Calculated properties

PBEsol predicts that Bi₂InN₃ [Immm] has a volume of 15 Å^3/atom.

SevenNet-l3i5+D3(BJ) (machine-learned potential) gives Y₃AlO₆ [R3] an arithmetic mean of the Voigt and Reuss shear moduli of 65.49 GPa, a VRH-averaged elastic modulus E of 170.8 GPa, an elastic constant C11 of 282.1 GPa, an elastic constant C12 of 142.8 GPa, an elastic constant C13 of 92.88 GPa and an elastic constant C33 of 163.1 GPa.

MACE-MPA-0 (machine-learned potential) gives SnSrTi₂O₆ [P4mm] (remark: doubtful: it relaxed to a cell whose proportions differ from the given one's by over 8%) a volume of 14 Å^3/atom.

GFN1-xTB (tight binding) gives SiGe7 [P-43m] (-1.5% biaxial strain in the (001) plane) a volume of 24 Å^3/atom.

PBEsol predicts that HfTi2C3 [I4/mmm] (remark: doubtful: it includes the strain energy of another functional's geometry) has a formation enthalpy of -0.9 eV/atom.

LDA predicts that MnIn₂TiO₆ [P6̄m2] (-1% uniaxial strain along [11-20]) has a max. atomic spin moment ms of 3.117 Bohr magnetons, an energy difference ΔE with respect to the unstrained lattice of 0.768 meV/atom and a σ (uniaxial, tension positive) of -1.941 GPa.

PBE predicts that Zr₂Al₃C₄ [P6₃/mmc] (+1% biaxial strain in the (11-20) plane) has an a-axis lattice constant of 3.379 angstrom, a unit cell dimension c of 22.51 angstrom, a mass per unit volume of 4.681 g cm⁻³, a mean nearest-neighbor separation of 2.125 angstrom, a minimum distance from Zr to its nearest neighbors of 2.341 angstrom and a longest Zr–X distance (X = first-shell neighbor) of 2.517 angstrom. Experiment gives Zr2Al3C4 (P63/mmc) a = 3.34 Å (film, in-plane X-ray diffraction). Experiment gives unstrained Zr2Al3C4 (P63mc) a density of 4.73 g/cm³ (ceramic).

PBE gives ordered Al₀.₇₅In₀.₂₅As [P4̄3m] a lowest zone-center optical phonon frequency (negative if imaginary) of 68.79 cm-1 and a birefringence n∥ − n⊥ relative to the optic axis of 0.000.

PBE gives AgPd [P3m1] a volume of 16 Å^3/atom.

LDA gives HfPtNi₂Si₄ [Pm] a calculated band gap of 0.0 eV.

Stillinger-Weber (force field) gives ordered Hg₀.₅Zn₀.₅S₀.₅Te₀.₅ [R3m] an arithmetic mean of the Voigt and Reuss shear moduli of 20.41 GPa, a VRH-averaged elastic modulus E of 56.31 GPa, an elastic constant C11 of 113.0 GPa, an elastic constant C12 of 66.52 GPa, an elastic constant C13 of 60.55 GPa and an elastic constant C33 of 100.8 GPa.

PBEsol gives Ni3Cu [I4/mmm] a calculated band gap of 0.0 eV.